Simulation summary

1. NaO [Immm]: CHGNet 0.3.0 (machine-learned potential) volume 13 Å³/atom; vs measured: NaO (P-62m): volume 12.48 Å³/atom (diffraction)
2. CoFeNi₁₀Pd₄ [No. 12]: SevenNet-0 (machine-learned potential) volume 12 Å³/atom
3. Ta3TiV4Si4 [I4mm]: PET-MAD-S 1.6 (machine-learned potential) volume 14 Å³/atom
4. As₂CaCu₂Sr [No. 164]: DFT-PBEsol volume 20 Å³/atom
5. CaMgMo₂O₁₂Te₂ [No. 81]: r²SCAN+rVV10 volume 13 Å³/atom
6. AlCo₂Ge₂Si [No. 115]: vdW-DF3-opt2 volume 14 Å³/atom
7. MgPb₇Se₈ [No. 12]: PET-OMAD-S (machine-learned potential) volume 27 Å³/atom
8. BaSrCa2Zn2N4 [Amm2]: DFT-r2SCAN volume 19 Å³/atom
9. AlNV₂ [No. 194]: DFT-PBEsol volume 11 Å³/atom
10. Li₂Se₂SiTe₂Zn [No. 5]: PET-MAD-S 1.6+D3(BJ) (machine-learned potential) volume 25 Å³/atom
11. BaNiO₄Sr [No. 63]: DFT-PBEsol volume 13 Å³/atom
12. Sc3CuAl2 [P4/mmm]: DFT-r2SCAN volume 19 Å³/atom
13. Al₈Ir₃Pt₂Rh₃ [No. 42]: DFT-HSE06 volume 14 Å³/atom
14. AgAlSiTe3Se [P1]: DFT-PBEsol volume 28 Å³/atom
15. Ag2CuPS4 [I-4]: PET-OMAD-S+D3(BJ) (machine-learned potential) volume 19 Å³/atom
16. MoNbS₃Se [No. 6]: r²SCAN+D3(BJ) volume 19 Å³/atom
17. Br₃InSn [No. 161]: PET-OMAD-S (machine-learned potential) volume 36 Å³/atom
18. Al₄N₂PSb [No. 8]: MACE-MPA-0 (machine-learned potential) (remark: doubtful: the cells may differ in a second way, such as a distortion that only some of them made, so their differences needn't come from the stated change) volume 17 Å³/atom
19. CHf₂Sn [No. 160]: SevenNet-0 (machine-learned potential) volume 18 Å³/atom
20. La2ScGe2 [P4/mbm]: DFT-PBEsol volume 25 Å³/atom
21. Al₅Co₂Cu₂Pt [No. 12]: PET-OMat-S (machine-learned potential) volume 14 Å³/atom
22. C₅Hf₃NbV [No. 44]: DFT-PBEsol volume 11 Å³/atom
23. Ca6HfSe5S3 [Fmm2]: DFT-PBEsol volume 25 Å³/atom
24. Ge₄Si₃SnZr₈ [No. 8]: PET-OMat-S (machine-learned potential) volume 19 Å³/atom
25. La₂Pd₃Zn₆ [No. 189]: DFT-r2SCAN volume 19 Å³/atom
26. Y3Ni2Ag3 [P-62m]: DFT-PBEsol volume 20 Å³/atom
27. AsSSi [No. 2]: r²SCAN+D3(BJ) volume 23 Å³/atom
28. BiCo₂Cu₂In₂Sb [No. 6]: r²SCAN+rVV10 volume 17 Å³/atom
29. K2MnF5 [P4/mmm]: DFT-HSE06 (remark: not the ground state) volume 18 Å³/atom
30. Hf₂Rh₄ScZn [No. 166]: DFT-r2SCAN volume 16 Å³/atom
31. Cu4Ni [I4/m]: DFT-r2SCAN volume 11 Å³/atom
32. Hf₂Pt₄SSe₈Te₃ [No. 1]: rev-vdW-DF2 volume 24 Å³/atom